Compound & Symmetry & Case & Functional & Remark & Result & expt. \\
\hline
9R-barium metasilicate & - & -4.5% [1-100] uniaxial strain, lateral dimensions fixed & r²SCAN & - & energy relative to the unstrained cell 23.21 meV/atom; uniaxial stress, positive in tension -14.76 GPa & - \\
rhombohedral bismuth trisulfide & R-3c, rhombohedral & -0.8% uniaxial strain parallel to [0001] & r²SCAN & - & volume 27.8 Å³/atom & unstrained Bi2S3 (Pnma): volume = 25.36 Å³/atom (diffraction) \\
monoclinic HfS4Se2Sn2 & Cm, monoclinic & - & HSE06+D3(BJ) & - & computed smallest direct gap 1.617 eV & - \\
hexagonal Ga3Ge2Y3Zn & P-62m, hexagonal & - & r²SCAN & - & resistivity from phonons at 300 K (in the basal plane) 57.47 μΩ cm; resistivity from phonons at 300 K (along c) 53.51 μΩ cm; electron-phonon coupling constant λ 0.396; electrons' mean free path at 300 K 5.641 nm & - \\
tetragonal BaLa2Mg3 & P4/mmm, tetragonal & -4.5% uniaxial strain parallel to [110] & HISS & without LO-TO splitting & top optical phonon 219 cm-1 & - \\
Zr3TiTe8 & R-3m & - & rVV10 & - & energy of formation -0.77 eV/atom & - \\
tetragonal zinc silicon nitride & I-42d, tetragonal & - & PET-MAD-S 1.6+D3(BJ) (machine-learned potential) & - & volume 10.1 Å³/atom & - \\
AuAg & R-3m & - & HSE06 & - & density of states within about 0.2 eV of the Fermi level 0.236 states/eV per atom; mean Fermi velocity 15.58 10⁵ m/s & - \\
tetragonal CoFe3S4 & I-42m, tetragonal & - & HSE06+D3(BJ) & - & bulk modulus 71 GPa & - \\
KAlO2 & Pna21 & on the lattice of AgAlO2 & MACE-MPA-0 (machine-learned potential) & - & lowest optical phonon at the zone centre (negative if imaginary) -82.70 cm⁻¹ & - \\
tetragonal Co2Cu2NiPt & P4/mmm, tetragonal & -0.5% (001) biaxial strain & r²SCAN & - & strain normal to the (001) plane 0.686 % & - \\
orthorhombic BiK3Se4 & Cmmm, orthorhombic & - & PBEsol & - & shear modulus (Hill average) 9.60 GPa; Young's modulus (Hill average) 25.27 GPa; Poisson's ratio (Hill average) 0.316; longitudinal speed of sound in a polycrystal 2.855 km/s; transverse speed of sound in a polycrystal 1.479 km/s; elastic Debye temperature 158.0 K & - \\